Simulation summary

| compound | space group | case | functional | remark | result | lab value |
|---|---|---|---|---|---|---|
| CsHgP | Cmcm | - | r²SCAN+rVV10 | - | bulk modulus 17 GPa | - |
| LiCl | P6$_{3}$mc | - | DFT (r2SCAN) | - | static dielectric constant 4.4 | LiCl (Fm-3m): static permittivity 11.05 (static) |
| KNa$_{11}$Al$_{4}$F$_{24}$(100) surface | P1 | - | DFT (r2SCAN) | - | surface energy 0.56 J/m² | - |
| trigonal Ge$_{5}$Sb$_{2}$Te$_{8}$ | - | - | r²SCAN+rVV10 | - | bulk modulus 41 GPa | - |
| Mg$_{3}$VO$_{4}$ | P2/c | temperature: 300, grain: 20 | hybrid DFT (HSE06) | without scattering by spins | lattice thermal conductivity in its best direction at 300 K by the Boltzmann equation in HSE06 25.57 W/(m K); mean lattice thermal conductivity with one isotope of each element at 300 K by the Boltzmann equation in HSE06 23.75 W/(m K); lattice thermal conductivity along a at 300 K by the Boltzmann equation in HSE06 24.65 W/(m K); lattice thermal conductivity along b at 300 K by the Boltzmann equation in HSE06 19.69 W/(m K); lattice thermal conductivity along c at 300 K by the Boltzmann equation in HSE06 25.00 W/(m K) | - |
| K2PdTe | Cmcm | - | hybrid DFT (HSE06) | - | magnetic moment 0.00 μB per atom | - |
| Cu$_{3}$Ta$_{7}$O$_{19}$ | P-1 | - | r²SCAN+U | - | calculated band gap 1.91 eV | - |
| Li$_{2}$NbVS$_{4}$ | Pmma | - | r²SCAN+rVV10 | - | formation energy -1.43 eV per atom | - |
| OsIr$_{3}$Al$_{4}$ | Im-3m | - | DFT (PBEsol) | - | magnetic moment 0.00 μB per atom | - |
| CaAu$_{2}$O$_{4}$ | I4$_{1}$/a | - | DFT (r2SCAN) | - | volume 13.0 Å³ per atom | volume 12.86 Å³/atom (diffraction) |
| La$_{2}$GeTe | R-3m | - | r²SCAN's bands fitted to HSE06's (with spin-orbit coupling) | - | band gap of the bands used, in HSE06 with spin-orbit coupling, negative for an overlap -0.37 eV | - |
| SF$_{4}$ | Fdd2 | - | r²SCAN+rVV10 | - | formation energy -1.76 eV per atom | - |
| Ca5Zr3Nb2C4O6 | R-3m | - | DFT (r2SCAN) | - | formation energy -2.23 eV per atom | - |
| IrPTe | R3 | - | hybrid DFT (HSE06) | - | calculated band gap 1.47 eV | - |
| Sc2TcCo | Fm-3m | (111) surface | r²SCAN+rVV10 | - | surface energy 1.93 J/m² | - |
| Lu$_{3}$Pd$_{7}$Au$_{2}$ | P4/mmm | - | r²SCAN+rVV10 | - | calculated band gap 0.00 eV | - |
| hexagonal delafossite CuScO$_{2}$ | - | - | DFT (r2SCAN) | - | Debye mean of the sound speeds 3.55 km/s; highest sound speed in any direction 9.27 km/s; lowest sound speed in any direction 2.12 km/s; acoustic impedance of a polycrystal 31.4 MRayl; least lattice thermal conductivity at 300 K by Cahill's model 1.13 W/(m K) | - |
| Cu$_{6}$BeSe$_{2}$ | P-4m2 | - | DFT (PBEsol) | - | density 7.27 g/cm³; energy above competing phases 138 meV/atom; states at Fermi level 0.21 per eV per atom | - |
| KCaCu2H6 | Fm-3m | - | DFT (r2SCAN) | - | magnetic moment 0.00 μB per atom | - |
| P | I2$_{1}$3 | - | DFT (r2SCAN) | - | formation energy 0.05 eV per atom | P (red): formation enthalpy -18.4 kJ/mol, or -0.191 eV/atom (298 K, relative to white P) |
| PdAu$_{2}$SiSe$_{4}$ | Ibam | - | hybrid DFT (HSE06) | - | calculated band gap 1.42 eV | - |
| NiZr(BO3)2 | R-3 | - | r²SCAN+U | - | largest atomic moment 1.74 μB; magnetisation 0.00 T; lead of parallel spins over the best other order -1 meV per magnetic atom | - |
| Ba$_{2}$MgF$_{6}$(0001) surface | P-3m1 | - | DFT (r2SCAN) | - | ionization energy 6.97 eV | - |
| SrMo$_{2}$O$_{4}$ | P-1 | - | hybrid DFT (HSE06) | - | calculated least direct gap 1.90 eV; density 6.39 g/cm³; energy above competing phases 55 meV/atom | - |